| Compound | Symmetry | System | expt. | Theory | Theoretical energy band gap [eV] |
|---|---|---|---|---|---|
| MgAl10O16 | R3m | -1.6% uniaxial strain along [1-100] | - | PBE0 | 7.4 |
| orthorhombic Zr2TiBi | Cmcm | -1.5% uniaxial strain parallel to [001] | - | DFT (r2SCAN) | 0.0 |
| rhombohedral GeBi2Te4 | R-3m | ε = -3.6% along [11-20], all other strain components zero | unstrained GeBi2Te4 (R-3m): band gap 0.18 eV | hybrid DFT (HSE06) | 0.8 |
| Co2Ti3Al3 | P4/mmm | - | - | hybrid DFT (HSE06) | 0.0 |
| RbK2Cu3Bi2 | R-3m | - | - | BLYP | 1.2 |
| monoclinic NbAs2 | C2/m | initial symmetry C2/m | band gap 0 eV (a metal, no gap) | DFT (LDA) | 0.0 |
| rhombohedral Ti2VMo2 | R-3m | - | - | DFT (PBEsol) | 0.0 |
| 1T-PtS2 | P-3m1 | +3% (10-10) biaxial strain | unstrained PtS2 (P-3m1): band gap 0.95 eV | HSE06+D3 | 1.3 |
| NiPt2AgAl4 | Pmmm | - | - | hybrid DFT (HSE06) | 0.0 |
| cubic LiTiRhGe | F-43m | cell parameters taken from LiHfRhGe | - | DFT (LDA) | 1.0 |
| hexagonal BaGe5 | P6/mmm | - | - | hybrid DFT (HSE06) | 0.0 |
| trigonal TlCuBrI | P3m1 | - | - | hybrid DFT (HSE06) | 2.1 |